Calculated properties

Formula & Symmetry & System & Method & Remark & Volume [Å³/atom] & observed \\
\hline
Mo2S3Se & P3m1 & +3.6% uniaxial strain along [1-100] & PBE+D3(BJ) & - & 18.3 & - \\
Co2NiSi6 & I4/mmm & - & DFT (PBE) & - & 12.9 & - \\
HfN₃TiZr & P3m1, trigonal & - & DFT (PBEsol) & - & 10.8 & - \\
ordered Ge₀.₅Sn₀.₅ & Fm3̄m, cubic & - & rSCAN & - & 23.7 & - \\
AlLiNb₂O₆ & Pmm2, orthorhombic & under 4 GPa & r2SCAN meta-GGA & - & 11.1 & - \\
AlGa₂O₆Sc & R3, rhombohedral & - & DFT (PBEsol) & - & 9.9 & - \\
BiGeSb₃Te₇ & P3m1, trigonal & under biaxial strain of -1.2% in the (0001) plane & rev-vdW-DF2 & - & 31.7 & - \\
L10 PdZn & P4/mmm, tetragonal & -1.6% uniaxial strain parallel to [001] & rVV10 & - & 14.7 & unstrained PdZn (P4/mmm): volume = 14.06 Å³/atom (diffraction) \\
Br₆Cs₂CuSc & P4/mmm, tetragonal & - & WC & - & 30.3 & - \\
ordered AlTe₀.₅Se₀.₅ & P3m1, trigonal & - & DFT-LDA & - & 26.6 & - \\
GaAl2PAs2 & I-4m2 & +2% biaxial strain in the (001) plane & PBE+D3(BJ) & - & 22.5 & - \\
In7GaP4As4 & Pmm2 & - & DFT (PBE) & - & 27.2 & - \\
KBiS₂ (potassium bismuth disulfide) & R3̄m, rhombohedral & - & SevenNet-l3i5 (machine-learned potential) & - & 27.9 & volume = 27.18 Å³/atom (293 K, diffraction) \\
AlN₃Sc₂ & P3̄m1, trigonal & P3m1 chemical order, 33% hetero-pairs & DFT (PBEsol) & - & 10.2 & - \\
Al₂O₆PbZr & P4/mmm, tetragonal & - & DFT (PBEsol) & - & 10.2 & - \\
2H-tungsten(IV) selenide & - & under biaxial strain of -1.2% in the (0001) plane & GFN1-xTB (tight binding) & - & 18.5 & unstrained WSe2 (P63/mmc): volume = 20.26 Å³/atom (diffraction) \\
AlNaTe₂ & I4/mcm, tetragonal & - & DFT (PBE) & - & 29.7 & - \\
niobium indium carbide MAX phase & P6₃/mmc, hexagonal & - & PET-OMat-S (machine-learned potential) & - & 16.1 & - \\
Mn₂SnV & Fm3̄m, cubic & - & DFT (PBEsol) & doubtful & 13.1 & - \\
ordered Al₀.₅In₁.₅O₃ & R3, rhombohedral & under biaxial strain of -0.8% in the (112̄0) plane & DFT (PBE) & - & 11.9 & - \\
SiC & P63mc & +1.6% biaxial strain in the (0001) plane & GFN1-xTB (tight binding) & - & 11.6 & unstrained SiC (R3m): volume = 10.33 Å³/atom (diffraction) \\
Bi₂Mg₂Sr & P3̄m1, trigonal & +1.2% uniaxial strain parallel to [112̄0] & PET-OMAD-S+D3(BJ) (machine-learned potential) & - & 29.8 & - \\
BN₂Sc & Pna2₁, orthorhombic & - & DFT-LDA & - & 8.8 & - \\
cubic BaTiO3 & Pm-3m & +1% uniaxial strain along [110] & PET-OMAD-S+D3(BJ) (machine-learned potential) & - & 12.4 & unstrained BaTiO3 (Pm-3m): volume = 13.61 Å³/atom (diffraction) \\
CoMgO₂ & Cm, monoclinic & - & MACE-MPA-0 (machine-learned potential) & - & 12.3 & - \\
ordered Cd₀.₅Zn₀.₅Te & P3m1, trigonal & - & PET-OMAD-S (machine-learned potential) & - & 31.1 & - \\
AsAuClSb & R3m, rhombohedral & - & PET-MAD-S 1.6 (machine-learned potential) & - & 25.6 & - \\
S₄TaW & P6̄m2, hexagonal & - & optB88-vdW & - & 18.9 & - \\
InYAlN3 & P21 & - & DFT (PBE) & - & 14.7 & - \\
NdPt5 & P6/mmm & - & r2SCAN meta-GGA & doubtful: the cell isn't fully relaxed & 18.2 & volume = 18.12 Å³/atom (diffraction) \\
CGe₄Si₅ & R3m, rhombohedral & under biaxial strain of +2% in the (0001) plane & GFN1-xTB (tight binding) & - & 21.1 & - \\
Cd₃O₇Zn₄ & Imm2, orthorhombic & - & SevenNet-0 (machine-learned potential) & - & 14.2 & - \\